* SnSiO₄ (Cmmm, #65), constrained to the TiSiO₄ lattice: PBEsol (remark: without LO-TO splitting) highest-frequency Γ mode without LO–TO splitting 934 cm⁻¹
* cubic perovskite SrNbO3 (Pm-3m), -1% uniaxial strain along [110]: LDA DOS within ~0.2 eV of EF 0.225 states/eV per atom, strain energy 0.728 meV atom⁻¹, uniaxial stress σ (positive in tension) -1.927 GPa
* Fe7Co5Ni2 (P2/m), +1% uniaxial strain along [001]: MACE-MPA-0 (machine-learned potential) V/N 11.7 A^3/atom
* Pb3HfNb2O9 (Cmmm): PBE DOS within ~0.4 eV of EF 0.309 states/eV per atom
* PtNi₃Pd₂Si₂ (Pm, #6): PBE E_f -0.47 eV per atom
* omega-Ta (P6/mmm, #191): PBEsol DOS within ~0.2 eV of EF 1.058 states/eV per atom, avg. Fermi velocity vF 4.434 10⁵ m/s, E − E_bcc 238.9 meV atom⁻¹
* Cu7Al2Ga2 (P-6m2): PBE lattice constant a 4.156 Å, unit cell dimension c 10.09 Å, mass per unit volume 7.023 g cm⁻³, average distance from each atom to its closest neighbor 2.445 Å, smallest first-neighbour distance of gallium 2.412 Å, distance from gallium to the furthest atom in its first coordination sphere 2.841 Å
* Sn₂GeAl₅ (P3m1, #156): PBEsol calculated band-gap energy 0.00 eV
* Ga₅PAs₄ (R3m, #160), +1.5% (0001) biaxial strain: PET-OMat-S (machine-learned potential) V/N 23.8 A^3/atom
* BaCuTeF (P4/nmm, #129): LDA (remark: without LO-TO splitting) highest-frequency Γ mode without LO–TO splitting 258 cm⁻¹
* GeSi₅ (Pm, #6): PBEsol V/N 20.4 A^3/atom
* Pb₂CGe (P3m1, #156): optB86b-vdW DOS within ~0.4 eV of EF 0.396 states/eV per atom
* HfSi7C8 (P3m1): GFN1-xTB (tight binding) V/N 11.9 A^3/atom
* La₃Co₂ (R-3, #148), constrained to the La₃Ir₂ lattice: BLYP DOS within ~0.4 eV of EF 1.156 states/eV per atom
* In₃GaTe₄, sheet, biaxial strain ε∥ = +1.5%: HSE06 ionization potential 5.72 eV
* Ba₂ZrTiO₆ (P4/mmm, #123), -2.4% (110) biaxial strain: PBE calculated band-gap energy 2.15 eV; vs experimental value: unstrained Ba2ZrTiO6 (alloy, Pm-3m): band gap = 3.3 eV (diffuse reflectance)
* antiperovskite Cr3GaN (Pm-3m), +1% biaxial strain in the (001) plane: PBEsol DOS within ~0.2 eV of EF 1.018 states/eV per atom, strain energy 3.616 meV atom⁻¹, average of the two in-plane principal stresses (tension taken as positive) 5.426 GPa
* Sn3GeO4 (Cm): MACE-MPA-0 (machine-learned potential) (remark: doubtful: it includes the strain energy of another functional's geometry) E_f -1.25 eV per atom
* Ta₃Nb₂N₅ (Amm2, #38), +1% (001) biaxial strain: r2SCAN V/N 11.0 A^3/atom
* 2H-GaAs, +2.4% (0001) biaxial strain: r2SCAN (remark: without LO-TO splitting) highest-frequency Γ mode without LO–TO splitting 258 cm⁻¹; vs experimental value: GaAs (P63mc): highest zone-centre phonon = 267 cm⁻¹ (nanostructure, Raman scattering at room temperature)
* CdHgTe₂ (P3m1, #156): PBEsol (remark: without LO-TO splitting) highest-frequency Γ mode without LO–TO splitting 143 cm⁻¹
* Ga3AlN4 (Pm), -0.75% biaxial strain in the (001) plane: PET-OMAD-S (machine-learned potential) V/N 11.0 A^3/atom
* ScTaFe₃Pt₃ (P-4m2, #115): AM05 (remark: doubtful: it includes the strain energy of another functional's geometry) E_f -0.52 eV per atom
* SrIr2 (Fd-3m), -2.4% uniaxial strain along [111]: PBE lattice constant a 7.732 Å, mass per unit volume 13.57 g cm⁻³, average distance from each atom to its closest neighbor 2.857 Å, smallest first-neighbour distance of strontium 3.162 Å, distance from strontium to the furthest atom in its first coordination sphere 3.372 Å, avg. transverse strain εT 0.811 %; vs experimental value: unstrained SrIr2 (C15, Fd-3m): a = 7.7 Å
* Ca₃Ag₃PAs₂ (P-6, #174): r2SCAN+D3(BJ)-ATM E_f -0.91 eV per atom
* L12 CdPt₃, constrained to the MnPt₃ lattice: r2SCAN+rVV10 DOS within ~0.2 eV of EF 0.794 states/eV per atom, avg. Fermi velocity vF 4.939 10⁵ m/s, polycrystalline shear modulus in the Voigt-Reuss-Hill approximation 87.42 GPa, aggregate Young's modulus Y (VRH) 240.7 GPa, C11 395.2 GPa, C12 290.6 GPa
* Ga₄GeTe₈ (C2/m, #12): PBE+D3(BJ) mass per unit volume 5.248 g cm⁻³, average distance from each atom to its closest neighbor 2.644 Å, lattice constant a 19.15 Å, b 4.124 Å, unit cell dimension c 13.07 Å, lattice angle β of the conventional cell 122.8 deg
* Na₂TaNbO₆ (R3, #146), +0.75% (0001) biaxial strain: PET-OMat-S (machine-learned potential) strain energy 1.292 meV atom⁻¹, average of the two in-plane principal stresses (tension taken as positive) 2.021 GPa
* TlInS2-II (R-3m), +4.5% shear strain between [0001] and [11-20]: LDA lowest zone-centre optic mode frequency (negative when imaginary) 37.64 cm⁻¹
* ZrSnS4, sheet, +1% biaxial strain in its plane: PBEsol ionization potential 6.59 eV
* PbTiN2 (R-3m), at 15 GPa: PBEsol lattice constant a 3.072 Å, unit cell dimension c 17.37 Å, mass per unit volume 9.931 g cm⁻³, average distance from each atom to its closest neighbor 2.189 Å, Pb-site bond length averaged over the 6 nearest neighbours 2.548 Å
* KCNTe (Pbcm, #57): vdW-DF V/N 28.1 A^3/atom